1. hcp Pd (P63/mmc), +6.75% shear strain between [1-100] and [0001]: PBEsol calculated VBM–CBM gap 0.0 eV [experimental value: unstrained Pd (Fm-3m): band gap = 0 eV (a metal, no gap)]
2. TiO2(B) (C2/m), +1.5% uniaxial strain along [010]: GFN1-xTB (tight binding) (remark: doubtful) average electron effective mass 2.53 m0 [experimental value: unstrained TiO2 (anatase, I41/amd): electron mass = 1 m_e (smallest effective mass, slightly oxygen-deficient)]
3. Cs<sub>3</sub>NbO<sub>8</sub> (I-42m, #121): MACE-MPA-0 (machine-learned potential) frequency of the lowest Γ-point optical mode (negative values denote imaginary frequencies) 49.50 cm^-1
4. InBP2 (R3m), -1.5% biaxial strain in the (10-10) plane: PET-OMat-S (machine-learned potential) average volume per atom 18 Å3/atom
5. GeSi<sub>3</sub> (Pmn2<sub>1</sub>, #31), (010)-plane biaxial strain: +3%: Tersoff (force field) (remark: without LO-TO splitting) ω<sub>max</sub>(Γ) 503 cm^-1 [experimental value: Si0.75Ge0.25 (diamond-type random alloy, Fd-3m): highest zone-centre phonon = 502 cm⁻¹ (film, 300 K, Raman scattering)]
6. GaIn<sub>3</sub>O<sub>6</sub> (R3, #146): PBE average volume per atom 12 Å3/atom
7. BiCuOTe (P4/nmm, #129), (001)-plane biaxial strain: +1%: r2SCAN (remark: doubtful: the gap is so narrow that the bands may be crossed or inverted) calculated VBM–CBM gap 0.0 eV [experimental value: unstrained BiCuOTe (P4/nmm): band gap = 0.4 eV (approximate value)]
8. La2YScO6 (Amm2), at 15 GPa: LDA (remark: doubtful) average electron effective mass 2.25 m0
9. N<sub>5</sub>Ti<sub>4</sub>Zr (I4/m, #87), -4.5% strain applied along the [100] axis: GFN1-xTB (tight binding) average volume per atom 9 Å3/atom
10. In<sub>3</sub>SSe<sub>2</sub>, isolated sheet: PBE (remark: doubtful) hole conductivity effective mass (directional harmonic mean) 4.499 m0
11. C<sub>3</sub>Si<sub>2</sub>Sn (I-4m2, #119), (001)-plane biaxial strain: -1.2%: PBEsol strain component in the direction normal to (001) 0.957 %
12. FeHfO<sub>6</sub>Sr<sub>2</sub> (Fm-3m, #225): r2SCAN (remark: doubtful) unit-cell parameter a 7.843 Å, mean NN distance 2.075 Å
13. ceria (CeO2) (Fm-3m): LDA average volume per atom 13 Å3/atom [experimental value: volume = 13.18 Å³/atom (298 K, diffraction)]
14. MoO<sub>9</sub>W<sub>2</sub> (Cmmm, #65): PBE calculated VBM–CBM gap 0.3 eV
15. Al<sub>3</sub>Ni<sub>3</sub>TiW (R3m, #160): SevenNet-l3i5 (machine-learned potential) VRH shear modulus G 46.33 GPa, Young's modulus (Voigt–Reuss–Hill average) 127.5 GPa, elastic constant C<sub>11</sub> 268.9 GPa, elastic constant C<sub>12</sub> 181.4 GPa, elastic constant C<sub>13</sub> 93.55 GPa, elastic constant C<sub>33</sub> 275.5 GPa
16. Al<sub>2</sub>NiRh (P4/mmm, #123): PBE unit-cell parameter a 2.961 Å, lattice parameter c 5.866 Å, density ρ 6.960 g cm⁻³, mean NN distance 2.539 Å, shortest bond length from Ni to its first coordination sphere 2.521 Å, maximum first-shell Ni–neighbour separation r<sub>max</sub> 2.521 Å
17. S<sub>4</sub>SnV (P3m1, #156), (0001)-plane biaxial strain: -0.75%: PBE+D3(BJ) unit-cell parameter a 3.445 Å, lattice parameter c 11.47 Å, density ρ 4.199 g cm⁻³, mean NN distance 2.462 Å, shortest bond length from S to its first coordination sphere 2.399 Å, maximum first-shell S–neighbour separation r<sub>max</sub> 2.526 Å
18. MgS<sub>3</sub>Ti (P1, #1): MACE-MPA-0 (machine-learned potential) (remark: without LO-TO splitting) ω<sub>max</sub>(Γ) 419 cm^-1
19. Ga2GeSiO7 (Cm): PBEsol calculated VBM–CBM gap 3.1 eV
20. Ti4Co7Ge6 (Im-3m), +2% uniaxial strain along [111]: PBEsol (remark: doubtful) density of states within about 0.4 eV of the Fermi energy 0.630 states/eV per atom
21. FeNa<sub>2</sub>O<sub>4</sub> (Cmcm, #63), (001)-plane biaxial strain: -0.8%: PET-OMat-S (machine-learned potential) frequency of the lowest Γ-point optical mode (negative values denote imaginary frequencies) 17.25 cm^-1
22. BrMoPZr (Pmm2, #25): PBE+D3(BJ) E<sub>form</sub> -0.7 eV atom⁻¹
23. InLiO (P4/mmm, #123): PBEsol average volume per atom 13 Å3/atom
24. cubic perovskite Br<sub>3</sub>CsPb: PBEsol unit-cell parameter a 5.879 Å, density ρ 4.739 g cm⁻³, mean NN distance 3.183 Å, shortest bond length from Pb to its first coordination sphere 2.939 Å, maximum first-shell Pb–neighbour separation r<sub>max</sub> 2.939 Å [experimental value: a = 5.874 Å (cubic perovskite); Br3CsPb (orthorhombic, Pnma): density = 4.87 g/cm³ (300 K)]